First-principles data

Hg2SeTe (P3m1, trigonal), in the unit cell of Cd2SeTe
functional: HSE06
computed VBM–CBM gap: 0.0 eV

RbBrCl2 (R-3m), -2% biaxial strain in the (0001) plane
functional: RS-DDH
computed VBM–CBM gap: 4.9 eV

Au8Ti (I4/mmm, tetragonal)
functional: HSE06
computed VBM–CBM gap: 0.0 eV

Fe8MnNi3 (Pmmm, orthorhombic), at 5 gigapascals
functional: HSE03
computed VBM–CBM gap: 0.0 eV

AlGa2N3 (P3m1, trigonal)
functional: rVV10
computed VBM–CBM gap: 2.4 eV
expt.: AlGa2N3 (alloy, P63mc): band gap 4.09 eV (film, photoluminescence peak)

V3Fe2Pt (P3m1), on the lattice of Mn3Fe2Pt
functional: HISS
computed VBM–CBM gap: 0.0 eV

Hf3NiPt2Si3 (Imm2, orthorhombic)
functional: HSE06
computed VBM–CBM gap: 1.2 eV

Pd3Te8 (R-3), +1.6% uniaxial strain along [0001]
functional: r2SCAN
computed VBM–CBM gap: 0.0 eV

carbon diselenide (P42/mnm, tetragonal), starting from the P42/mnm structure
functional: HSE06
computed VBM–CBM gap: 2.9 eV

La3RuSn (Pm-3m), at 2 GPa
functional: vdW-DF-cx
computed VBM–CBM gap: 0.0 eV

Br5Cs2OTa (I4mm, tetragonal)
functional: ωB97X
computed VBM–CBM gap: 8.0 eV

Ba2HIO (P1, triclinic)
functional: HSE06
computed VBM–CBM gap: 3.6 eV

Ga3N2Sb (R32, rhombohedral)
functional: LDA
computed VBM–CBM gap: 1.0 eV

Al3Ir2Pt (Cmmm, orthorhombic)
functional: OFR2
computed VBM–CBM gap: 0.0 eV

BaO2Sr (P-6m2, hexagonal), +1% [11-20] uniaxial strain
functional: PBEsol
computed VBM–CBM gap: 2.7 eV

AlPd2Cu (P4/mmm)
functional: r2SCAN
computed VBM–CBM gap: 0.0 eV